Computed values

With SevenNet-l3i5+D3(BJ) (machine-learned potential), we obtain for a sheet of In2SeS (Cm) (2 layers) an energy of cleavage of 0.3 J/m2.
Calculations on a (110) film of TiZn (about 9 Å thick, with Ni for the outermost Zn) with PBEsol yield an E_vac − EF of 4.2 eV.
With PBEsol, we obtain for a neutral nitrogen monovacancy in rocksalt titanium(III) nitride (Ti-rich case, periodic cell with 32 atoms) a formation energy of -1.0 eV.
Calculations on the (11-20) surface of MgCdTe2 (P3m1) (9.2 Å film) with WC yield a VBM depth below vacuum of 5.6 eV.
With PBEsol, we obtain for the neutral phosphorus self-interstitial in TaNbMoP3 (P3m1) (24-atom simulation cell, +1% equibiaxial strain parallel to (0001)) a displacement d_max of the most displaced host atom of 0.255 Å.
With PBE, we obtain for the (110) surface of Li2IrGa (F-43m) (6.3 Å film) (remark: doubtful: it includes the strain energy of another functional's geometry) a γ_surf of 1.1 J/m2.
With PBE, we obtain for the (11-20) surface of PbSnSSe (R3m) (12.8 Å film) a mean NN distance of 2.738 Å, a slab thickness d between the centres of the outermost atoms of 10.95 Å and a shortest nearest-neighbor distance of 2.650 Å.
Calculations on Na9Sb2P (Immm) with PBE0@PBE yield a theoretical band-gap energy of 1.6 eV.
Calculations on ZrTiH4 (C2/m) with r2SCAN yield a cell parameter a of 5.487 Å, a unit-cell edge length b of 3.373 Å and a unit-cell parameter c of 5.484 Å.
Calculations on Na2Bi2S3O (Imm2) with PBE (remark: doubtful: the cell and its end members may not have kept one structure) yield a mixing enthalpy with respect to I41/amd NaBiS2 and I41/amd NaBiO2 of 85.53 meV/atom.
With PBE, we obtain for Ba4ZrSnHf2O12 (I4/mmm) (remark: doubtful) an electron effective mass of 0.53 m_0.
Calculations on the (101) surface of TlSe-type InTlTe2 (I4/mcm) (5.4 Å film) with PBEsol (remark: doubtful: the cells may differ in a second way, such as a distortion that only some of them made, so their differences needn't come from the stated change) yield a γ_surf of -0.1 J/m2.
Calculations on the Ga2NP (100) surface (Pmn21) (t_film = 3.5 Å) with PBEsol yield a γ_surf of 0.5 J/m2.
With MACE-MPA-0 (machine-learned potential), we obtain for In2GaTe3 (P-3m1) a shear modulus (VRH average) of 17.53 GPa, an isotropic Young's modulus in the Voigt–Reuss–Hill (VRH) scheme of 45.53 GPa, a c11 of 59.95 GPa, a c12 of 24.35 GPa, a c13 of 28.67 GPa and a c33 of 55.66 GPa.
Calculations on Sc2InGaO6 (P-3m1) with PBEsol yield an electron effective mass of 0.28 m_0.
With PET-OMAD-S (machine-learned potential), we obtain for Pb2MoWO8 (I-4) a shear modulus (VRH average) of 24.07 GPa, an isotropic Young's modulus in the Voigt–Reuss–Hill (VRH) scheme of 64.80 GPa, a Γ-point frequency of the computational cell's topmost phonon branch of 886.9 cm⁻¹, a mixing enthalpy with respect to I41/a PbMoO4 and I41/a PbWO4 of -0.027 meV/atom, a Hill-averaged Poisson ratio of 0.346 and a vL (polycrystal) of 3.645 km s⁻¹.
Calculations on the (100) surface of LaSi2TaO8 (I-4m2) (10.3 Å film) with PBEsol yield a VBM depth below vacuum of 7.0 eV.
Calculations on a 2D form of Sn2PtS3Se3 (Cm) (1L) with optB86b-vdW (remark: doubtful) yield a VBM depth below vacuum of 5.9 eV.
Calculations on Al5SbP3As (P1) with PBE yield an E_f of -0.5 eV per atom.
Calculations on the MoGeSi (010) surface (P21/m) (t_film = 3.4 Å) with PBEsol (remark: doubtful: it includes the strain energy of another functional's geometry) yield a γ_surf of 2.1 J/m2.
With r2SCAN, we obtain for cubic dimagnesium germanide a theoretical max. energy gap near EF of 0.429 eV and a theoretical energy of the lowest unoccupied state relative to the highest occupied state of 0.429 eV. In experiments on it, the band gap is 0.57 eV (CaF2 type, indirect, optical).
With PBE, we obtain for the Sr2ZrTiO6 (100) surface (I4/m) (t_film = 11.4 Å) a theoretical smallest direct gap of 2.980 eV.
With PBEsol, we obtain for Pd2GeSi (Pmn21) an E_f of -0.6 eV per atom.
With PBE, we obtain for the L12 ZnPt3 (111) surface (Pm-3m) (t_film = 4.5 Å) a γ_surf of 1.5 J/m2.
With r2SCAN, we obtain for IrCo3 (P-6m2) a DOS within ~0.4 eV of EF of 0.810 states/eV per atom, an electron spin polarization in an energy window around EF of -51.27 % and a maximum local spin moment of 2.042 Bohr magnetons.
With LDA, we obtain for scandium orthoaluminate (R-3) a mass density of 4.071 g/cc, a mean NN distance of 1.906 Å, a cell parameter a of 4.998 Å, a unit-cell parameter c of 13.57 Å and an avg. distance from Sc to its 6 NNs of 2.101 Å. Experimentally, ScAlO3 (perovskite, Pnma) has a density of 4.28 g/cm³.
With PBEsol, we obtain for neutral antisite sulfur on the zinc sublattice in zincblende zinc monosulfide (F-43m) (32-atom supercell) a mean radial displacement of the defect's first coordination shell (positive outward) of 0.122 Å and a displacement d_max of the most displaced host atom of 0.159 Å.
With LDA, we obtain for a neutral H interstitial in NiBrI (R3m) (24-atom cell) a total spin moment per cell of 1.076 Bohr magnetons and a maximum local spin moment of 1.202 Bohr magnetons.
Calculations on ScIn3N4 (Pm-3m) with PBEsol yield a cell parameter a of 4.613 Å.
Calculations on the (11-20) surface of Sn2Si3C4Ge (P3m1) (3.4 Å film) with PET-OMat-S (machine-learned potential) yield a γ_surf of 0.9 J/m2.
With r2SCAN+rVV10, we obtain for the (11-20) surface of KBiS2 (R-3m) (10.2 Å film) a theoretical band-gap energy of 1.4 eV. In the lab, KBiS2 (R-3m) shows an optical gap of 1.55 eV (at room temperature, by diffuse reflectance, on a powder).
Calculations on a neutral Nb-on-Mo antisite in TiNb2MoN4 (P3m1) (32-atom cell) with r2SCAN yield a DOS within ~0.4 eV of EF of 0.389 states/eV per atom.